First-principles data

We ran QSGW on LaSb3O9 in Cmcm and found that its theoretical band gap Eg is 5.76 eV.
When Al2CO in R-3m is calculated with HSE06 hybrid DFT, the theoretical band gap Eg is 1.76 eV.
We ran HSE06 hybrid DFT on AgSCN in R3m and found that its theoretical band gap Eg is 3.38 eV. Measurements on AgSCN (C2/c) find a band gap of 3.4 eV (powder, nanostructure, diffuse reflectance).
We ran G0W0 with spin-orbit coupling on Zn2TeSe in R3m and found that its theoretical band gap Eg is 1.58 eV. Measurements on ZnSe0.5Te0.5 (alloy, F-43m) find a band gap of 2.12 eV.
When CdGaAsS in Pca21 is calculated with HSE06+D3, the theoretical band gap Eg is 1.83 eV.
When orthorhombic SrHfO3 in Pnma is calculated with HSE06 hybrid DFT, the theoretical band gap Eg is 5.88 eV. Experiment gives SrHfO3 (Pnma) a band gap of 6.1 eV (film, spectroscopic ellipsometry).
We ran DD-r2SCANH with spin-orbit coupling on Cs2ZnSnTe4 in I-42m and found that its theoretical band gap Eg is 1.62 eV.
When CuBe2GaS4 in I-4 is calculated with DD-RSH-CAM with spin-orbit coupling, the theoretical band gap Eg is 4.03 eV.
When Cd2Nb2O7 in Fd-3m is calculated with DD-RSH-CAM with spin-orbit coupling, the theoretical band gap Eg is 4.19 eV.
We ran HSE06 hybrid DFT on chalcopyrite CdSnAs2 in I-42d and found that its theoretical band gap Eg is 0.21 eV. When it is measured, the band gap is 0.26 eV (chalcopyrite, 298 K).
We ran HSE06 hybrid DFT on Ba4GeAs4 in P-43n and found that its theoretical band gap Eg is 1.47 eV.
When Y2Ti2O7 in P21/c is calculated with G0W0 with spin-orbit coupling, the theoretical band gap Eg is 6.41 eV.
When In5SnSb3Te in P1 is calculated with HSEsol, the theoretical band gap Eg is 0.34 eV.
When Pt4B3 in C2/c is calculated with r2SCAN meta-GGA, the theoretical band gap Eg is 0.00 eV.
We ran DD-r2SCANH with spin-orbit coupling on SnGeO4 in I-4 and found that its theoretical band gap Eg is 6.84 eV.
We ran B3LYP on GaPO4 in C2221 and found that its theoretical band gap Eg is 6.70 eV. In the lab, GaPO4 (P3121) shows a band gap of 7.1 eV.
We ran r2SCAN meta-GGA on BaBiBS4 in C2/m and found that its theoretical band gap Eg is 2.34 eV. In experiments on it, the band gap is 2.34 eV (experimental value quoted from Geng et al.).
We ran HSE06 hybrid DFT on Ba3SnO5 in I4/mcm and found that its theoretical band gap Eg is 2.90 eV.
When 2H-SiC is calculated with an optimally tuned hybrid, the theoretical band gap Eg is 3.47 eV. In experiments on SiC (P63mc), the band gap is 3.3 eV (2H, 298 K, indirect, approximate).
We ran r2SCAN meta-GGA on CrB-type NbB and found that its theoretical band gap Eg is 0.00 eV. As measured, it has a band gap of 0 eV (a metal, no gap).
We ran HSE06 hybrid DFT on AgGa5S8 in P-42m and found that its theoretical band gap Eg is 2.33 eV.
When Ca2VN3 in C2/c is calculated with HSE06 hybrid DFT, the theoretical band gap Eg is 2.74 eV.
When LiPbInO4 in Imma is calculated with HSE06 hybrid DFT, the theoretical band gap Eg is 2.68 eV.
We ran HSE06+D3 on BaPdS2 in Cmcm and found that its theoretical band gap Eg is 1.12 eV.
We ran r2SCAN meta-GGA on Ta3Re in Fm-3m and found that its theoretical band gap Eg is 0.00 eV.
When Na2ZrS3 in C2/m is calculated with DD-RSH-CAM with spin-orbit coupling, the theoretical band gap Eg is 3.27 eV.
We ran HSE06 hybrid DFT on (C5H5NBr)(BF4) in C2/c and found that its theoretical band gap Eg is 4.80 eV.
When Sc2Os12P7 in P-6 is calculated with r2SCAN meta-GGA, the theoretical band gap Eg is 0.00 eV.
We ran r2SCAN meta-GGA on Na3CuO2 in Ibam and found that its theoretical band gap Eg is 1.59 eV.
We ran r2SCAN+rVV10 on BiHg2I2 in P21/c and found that its theoretical band gap Eg is 1.66 eV.
When TlBr2 in Pnna is calculated with HSE06+D3, the theoretical band gap Eg is 2.81 eV.
We ran HSE06 hybrid DFT on SbI3Br2Cl6 in P-1 and found that its theoretical band gap Eg is 1.81 eV.